First-principles data

- Ga1 Mg1 Ti1 Zn1 [Pmmm]: HSE06 hybrid DFT (remark: without LO-TO splitting) highest zone-center phonon frequency 323 cm-1
- Br1 H4 I1 Li1 Na1 O2 [Pm], at 4 GPa: r2SCAN+D3(BJ) (remark: without LO-TO splitting) highest zone-center phonon frequency 3523 cm-1
- HfTiAu2 [P4mm]: PET-MAD-S 1.6 (machine-learned potential) (remark: without LO-TO splitting) highest zone-center phonon frequency 241 cm-1
- Br6 K2 La1 Rb1 [R3], on the lattice of RbK2LaI6: r2SCAN meta-GGA (remark: without LO-TO splitting) highest zone-center phonon frequency 144 cm-1
- tetradymite-type Sb2SeTe2: r2SCAN+D3(BJ) (remark: without LO-TO splitting) highest zone-center phonon frequency 185 cm-1; vs experiment: highest zone-centre phonon = 168 cm⁻¹ (rhombohedral tetradymite-type, 300 K, polarised micro-Raman)
- L12 trinickel aluminide: HSE06 hybrid DFT (remark: without LO-TO splitting) highest zone-center phonon frequency 334 cm-1
- NbC (niobium carbide) [Cmcm]: HSEsol (remark: without LO-TO splitting) highest zone-center phonon frequency 618 cm-1
- GaNbF6 [Fm-3m]: N12 (remark: without LO-TO splitting) highest zone-center phonon frequency 659 cm-1
- Ge1 Ni1 Pd1 Zr1 [F-43m]: HSEsol (remark: without LO-TO splitting) highest zone-center phonon frequency 198 cm-1
- Mg1 S3 Se3 Zn5 [P3m1], -1.2% biaxial strain in the (0001) plane: r2SCAN meta-GGA (remark: without LO-TO splitting) highest zone-center phonon frequency 374 cm-1
- Ni1 Ta1 [P4/nmm], +1.5% biaxial strain in the (001) plane: vdW-DF (remark: without LO-TO splitting) highest zone-center phonon frequency 219 cm-1
- ordered Sn0.125Ge0.125Si0.75 [R3m]: r2SCAN meta-GGA (remark: without LO-TO splitting) highest zone-center phonon frequency 482 cm-1
- Ba2 H8 Pd1 Pt1 [C2/m]: vdW-DF-cx (remark: without LO-TO splitting) highest zone-center phonon frequency 2062 cm-1
- Ba1 I1 In1 O6 [P312]: HSE06 hybrid DFT (remark: without LO-TO splitting) highest zone-center phonon frequency 722 cm-1
- Al4 Co1 [I4/mmm]: GGA-PBEsol (remark: without LO-TO splitting) highest zone-center phonon frequency 336 cm-1
- L12 Mn3Ge [Pm-3m], -1% biaxial strain in the (001) plane: HSE06 hybrid DFT (remark: doubtful; without LO-TO splitting) highest zone-center phonon frequency 229 cm-1